Computed values

hexagonal Mo2GaC (P-6m2), sheared by +1.5% between the [1-100] and [11-20] axes by r²SCAN -> calculated band gap 0.00 eV; vs lab value: unstrained Mo2GaC (MAX phase, P63/mmc): band gap 0 eV (a metal, no gap)
monoclinic PbGe3Si14C2 (Pm) by r²SCAN -> calculated band gap 0.00 eV
tetragonal Y2Co5P2 (P4/mmm) by LDA -> density of states within about 0.2 eV of the Fermi level 0.699 states/eV per atom, largest spin moment on one atom 0.000 μB, spin polarisation near the Fermi level -34.57 %
V2CrS4Se2 (P3m1) by PBEsol+DMFT -> calculated band gap 0.00 eV
AsInS2 (R3m) by LDA (remark: doubtful: it relaxed to a cell whose proportions differ from the given one's by over 8%; without LO-TO splitting) -> highest zone-center phonon 262 cm⁻¹
tetragonal Au3Mg (I4/mmm), uniaxially strained by +1% along [001] by r²SCAN -> lattice constant a 4.077 Å, lattice constant c 8.338 Å, density 14.74 g/cm³, mean distance to the nearest neighbour 2.883 Å, shortest distance from Mg to its first shell of neighbours 2.883 Å, longest distance from Mg to its first shell of neighbours 2.916 Å
RbScGaF7 (Amm2), -2.4% uniaxial strain along [001] by HSE06+BSE -> binding energy of the lowest direct exciton 1.550 eV, energy of the lowest bright exciton 6.128 eV, refractive index at 589 nm with excitons 1.597
tetragonal Al5PAs2Sb2 (I-4m2) by PET-OMAD-S+D3(BJ) (machine-learned potential) -> volume 24.0 Å³ per atom
rhombohedral NaRuO3 (R-3c) by AM05 (remark: not the ground state; doubtful: it includes the strain energy of another functional's geometry) -> formation energy -1.24 eV per atom
monoclinic PbMgSe2 (Cm) by PBEsol -> hole mass (harmonic mean over directions) 0.580 m_e, energy relative to the C2/m order -9.450 meV/atom
orthorhombic InAlPAs (Pmm2), +3% [001] uniaxial strain, lateral dimensions fixed by WC+SOC -> calculated smallest direct gap 0.731 eV
orthorhombic carbon diselenide (Pnma) by MVS -> hole mass (harmonic mean over directions) 1.192 m_e
ZnI2, sheet by WC -> hole mass (harmonic mean over directions) 0.455 m_e
tetragonal Y2MgAl (P4/mmm) by PBEsol -> elastic constant C13 46.49 GPa, elastic constant C33 70.22 GPa, elastic constant C44 59.03 GPa, Poisson's ratio (Hill average) 0.252, longitudinal speed of sound in a polycrystal 5.042 km/s, transverse speed of sound in a polycrystal 2.902 km/s
hexagonal niobium ditelluride (P6_3/mmc), biaxially strained by -1% in the (0001) plane by r2SCAN+D3(BJ) -> volume 26.3 Å³ per atom; vs lab value: unstrained NbTe2 (C2/m): volume 26.20 Å³/atom (diffraction)
orthorhombic aluminium arsenate (Cmcm) by LDA -> calculated band gap 2.82 eV
tetragonal Tl2CuCl2Br2 (I4/mmm) by vdW-DF-cx -> density of states within about 0.2 eV of the Fermi level 0.500 states/eV per atom
orthorhombic La2NiSn (Pnma) by HSE06 -> volume 28.0 Å³ per atom
trigonal PbMnWO6 (P312), at the lattice parameters of BaMnWO6 by DSH -> largest spin moment on one atom 3.347 μB
orthorhombic HfZr3NbN5 (Imm2), sheared by +2.25% between the [001] and [010] axes by PBEsol -> density of states within about 0.2 eV of the Fermi level 0.353 states/eV per atom, energy relative to the unstrained cell 2.215 meV/atom, shear stress 2.747 GPa
SrAuAs (P-6m2), +0.8% biaxial strain in the (0001) plane by r²SCAN -> strain normal to the (0001) plane -0.457 %
monoclinic CsPH (C2/m) by r²SCAN -> bulk modulus 12 GPa
K2Li4Ac2BiSb3 (Cm) by PET-MAD-S 1.6 (machine-learned potential) -> shear modulus (Hill average) 20.32 GPa, Young's modulus (Hill average) 46.38 GPa, Poisson's ratio (Hill average) 0.141, longitudinal speed of sound in a polycrystal 3.090 km/s, transverse speed of sound in a polycrystal 1.997 km/s, elastic Debye temperature 208.1 K
orthorhombic Zr2Ti2Fe2As3 (Ima2) by r²SCAN -> formation energy -0.66 eV per atom
trigonal Sr2MgH6 (P-3m1), uniaxially strained by -1% along [11-20] by HSE06 (remark: doubtful) -> hole mass (harmonic mean over directions) 0.787 m_e
WMo (Cmm2), +3% biaxial strain in the (001) plane by r²SCAN -> longest distance from W to its first shell of neighbours 2.824 Å, strain normal to the (001) plane -2.517 %
NaLiNb2S4 (P-3m1) by r²SCAN -> volume 16.9 Å³ per atom
trigonal Ni2Ag2In5Bi (P3m1), external pressure of 2 GPa by r²SCAN -> lattice constant a 4.516 Å, lattice constant c 11.66 Å, density 8.996 g/cm³, mean distance to the nearest neighbour 2.746 Å, shortest distance from In to its first shell of neighbours 2.632 Å, longest distance from In to its first shell of neighbours 3.459 Å
orthorhombic ZrPtAu7 (Imm2) by SevenNet-0 (machine-learned potential) -> lowest optical phonon at the zone centre (negative if imaginary) 41.22 cm⁻¹
tetragonal TaNb (I4_1/amd) by PBEsol+DMFT -> largest lasting moment of a d shell in the paramagnet 0.125 μB, largest instantaneous moment of a d shell 1.734 μB, mass enhancement of the quasiparticles 1.058
tetragonal SrAgTeF (P4/nmm) by r2SCANh -> calculated smallest direct gap 2.537 eV
trigonal Mo2Re2S7Se (P3m1) by r2SCAN+D3(BJ) -> volume 18.2 Å³ per atom